DFT results

compound & space group & system & theory & remark & result & experiment \\
\hline
GaAl2B2Sb5 & R3m & -1.5% uniaxial strain parallel to [0001] & GGA-PBEsol & - & energy relative to the unstrained cell 2.270 meV/atom; uniaxial stress, positive in tension -1.993 GPa & - \\
YAg2Zn2 & I4/mmm & (110)-plane biaxial strain: +1.2% & PET-OMat-S (machine-learned potential) & - & energy relative to the unstrained cell 2.240 meV/atom; mean in-plane stress, positive in tension 1.497 GPa & - \\
zinc antimony nitride (Zn2SbN3) & Cmc2_1 & using the Zn2PN3 cell parameters & HSE06 & - & calculated band gap 2.23 eV & Zn2SbN3 (alloy, P63mc): band gap = 1.55 eV (film, 4.25 K, near-band-edge photoluminescence) \\
PdCuSc2 & Fm-3m & on the lattice of PdCuAl2 & LDA & without LO-TO splitting & highest zone-center phonon frequency 321 cm-1 & - \\
scandium(III) sulfide (Sc2S3) & C2/m & -1.5% uniaxial strain parallel to [010] & LDA & - & calculated smallest direct gap 1.007 eV & unstrained Sc2S3 (Fddd): band gap = 2.8 eV \\
α-zirconium & - & shear strain of +4.5% between the [11-20] and [0001] directions & PET-MAD-S 1.6 (machine-learned potential) & - & energy relative to the unstrained cell 3.608 meV/atom; shear stress 1.043 GPa & - \\
TaRu5Al4 & P4/mmm & - & HSE06 & - & formation energy -0.86 eV/atom & - \\
Li2HgSiSe4 & I-42m & - & HISS & - & mean electron effective mass 0.20 m_e & - \\
Bi2In2S3O3 & P1 & - & MACE-MPA-0 (machine-learned potential) & - & transverse speed of sound in a polycrystal 1.841 km/s; elastic Debye temperature 225.2 K & - \\
HfLiNi & I4mm & - & HSE06 & - & calculated band gap 0.00 eV & - \\
LiVF6 & C2/m & - & r²SCAN & - & volume 12.6 Å³/atom & - \\
strontium hexafluoroplumbate (SrPbF6) & Fm-3m & - & GGA-PBEsol & - & bulk modulus 48 GPa & - \\
titanium ditelluride (TiTe2) & Fd-3m & - & GGA-PBEsol & - & lowest optical phonon at the zone centre (negative if imaginary) 74.47 cm⁻¹ & - \\
Hf2N2Se & P6_3/mmc & (0001)-plane biaxial strain: -0.75% & GGA-PBEsol & without LO-TO splitting & highest zone-center phonon frequency 619 cm-1 & - \\
MgHgZn2Te4 & P3m1 & (0001)-plane biaxial strain: -2% & GGA-PBEsol & - & energy relative to the unstrained cell 6.377 meV/atom; mean in-plane stress, positive in tension -1.694 GPa & - \\
Hg2Zn4S3Te3 & P3m1 & - & PBEsol0 & - & calculated band gap 0.61 eV & - \\
Al5As3Bi2 & R3m & - & r²SCAN & doubtful: the gap is so narrow that the bands may be inverted & hole mass (harmonic mean over directions) 0.135 m_e & - \\
IrGe & P2_13 & - & r²SCAN & - & lowest optical phonon at the zone centre (negative if imaginary) 88.54 cm⁻¹ & - \\
ordered Sc0.5Ga0.5N & Pmmn & - & PET-OMAD-S (machine-learned potential) & - & formation energy -1.11 eV/atom & - \\
MnV2S6 & C2/m & - & rVV10 & - & volume 17.8 Å³/atom & - \\
L10 PtMn & - & +0.8% uniaxial strain parallel to [001] & r²SCAN & - & volume 14.8 Å³/atom & unstrained PtMn (P4/mmm): volume = 13.79 Å³/atom (diffraction) \\
SrCuAgGeS3Se & P1 & at 2 gigapascals & HSE06 & doubtful: this method may have relaxed the cell to another structure than the given one & lowest optical phonon at the zone centre (negative if imaginary) 25.22 cm⁻¹ & - \\
SiN2 & Pa-3 & +1% uniaxial strain parallel to [111] & GGA-PBEsol & - & lowest optical phonon at the zone centre (negative if imaginary) 399.6 cm⁻¹; mean electronic relative permittivity 5.610; long-wavelength refractive index (mean over directions) 2.369; birefringence (extraordinary less ordinary index) 0.015 & - \\
ordered Ge0.125Si0.875 & Cm & - & Tersoff (force field) & without LO-TO splitting & highest zone-center phonon frequency 530 cm-1 & - \\
TlTaF6 & R-3 & - & HSE06 & - & calculated smallest direct gap 6.438 eV & - \\
RbK2H2F & I4/mmm & (001)-plane biaxial strain: +1.5% & GGA-PBEsol & without LO-TO splitting & highest zone-center phonon frequency 749 cm-1 & - \\
MgTiSiO5 & Cc & - & r2SCAN+D3(BJ) & - & formation energy -3.13 eV/atom & - \\
GaAl3P3As & Pm & - & optB88-vdW & - & formation energy -0.62 eV/atom & - \\
AlB2-type chromium diboride & P6/mmm & (11-20) in-plane biaxial strain of +2.25%, no out-of-plane cell relaxation & r²SCAN & - & lowest optical phonon at the zone centre (negative if imaginary) 381.1 cm⁻¹ & - \\
TaRh2Al3 & P4/mmm & - & HSE06 & - & volume 14.2 Å³/atom & - \\
barium aluminum tantalate (Ba2AlTaO6) & Fm-3m & - & SG4 & - & calculated smallest direct gap 3.616 eV & - \\
KAg2PS4 & I-42m & - & LDA & - & calculated smallest direct gap 1.896 eV & - \\